First-principles data

formula; symmetry; case; lab value; functional; theoretical band gap Eg [eV]
O3-NaRhO2; R-3m; -; band gap 1.8 eV (298 K, UV-vis diffuse reflectance); HSE06@PBE; 3.08
WMoSi4; C2/m, No. 12; +2% biaxial strain in the (001) plane; -; PBEsol; 0.00
chalcopyrite silver indium disulfide; -; -3% biaxial strain in the (110) plane; unstrained AgInS2 (chalcopyrite, I-42d): band gap 1.9 eV (298 K, low-temperature form); r2SCAN; 0.85
CaPbSn2O6; P4/mmm, No. 123; at 5 GPa; -; PBEsol; 1.96
BiAlSb2Te6; R3m; +1.6% biaxial strain in the (0001) plane; -; rev-vdW-DF2; 0.00
zirconium thallium carbide MAX phase; -; +3% biaxial strain in the (11-20) plane, other dimensions held; -; PBEsol; 0.00
Pb3Ge7; Cm, No. 8; on the lattice of Sn3Ge7; -; PBE; 0.00
MnCoF4; Cmmm; -1.6% uniaxial strain along [100]; -; PBEsol; 0.00
Sr2HfPbO6; Fm-3m, No. 225; -; -; B3LYP; 4.56
Cd5SeTe4; I-4, No. 82; +4.5% uniaxial strain along [110], other dimensions held; unstrained Cd5SeTe4 (alloy, F-43m): band gap 1.43 eV (photoluminescence); PBEsol; 0.42
ZnGeN2 (zinc germanium dinitride); P3m1, No. 156; -; ZnGeN2 (Pna21): band gap 3.2 eV (powder, diffuse reflectance at room temperature); SCAN; 0.00
SrAl2TiO6; R32, No. 155; -; -; PBE0; 3.82
Ni3Cu3Sn2; R-3m, No. 166; -; -; optB88-vdW; 0.00
SnSiO4; C2, No. 5; at 4 GPa; -; HSE06; 4.66
Co3Ni3Sb2; P4mm, No. 99; +1% uniaxial strain along [100]; -; PBEsol; 0.00
GaAlN2; R3m; -0.75% uniaxial strain along [11-20]; -; rSCAN; 3.20
ZnTiPt2; Fm-3m; -; -; WC; 0.00
InCoO3; P6_3/mmc, No. 194; -; -; PBE; 0.00
BaSr2Ru3O9; Cmmm, No. 65; -1.5% biaxial strain in the (100) plane; -; PBE; 0.00
La3Si2; P4/mbm, No. 127; -2.4% biaxial strain in the (001) plane; -; SCAN; 0.00
WTaTe4; P-6m2, No. 187; +3% biaxial strain in the (0001) plane; -; PBEsol; 0.00
cubic strontium titanium trioxide; Pm-3m, No. 221; -3% biaxial strain in the (111) plane; unstrained SrTiO3 (Pm-3m): band gap 3.2 eV (298 K); GW (G0W0@PBEsol); 3.37
GeSSe; -; sheet; -; HSE06@PBE; 0.71
Cd2PI; P3m1; +1% uniaxial strain along [11-20]; -; LDA; 0.00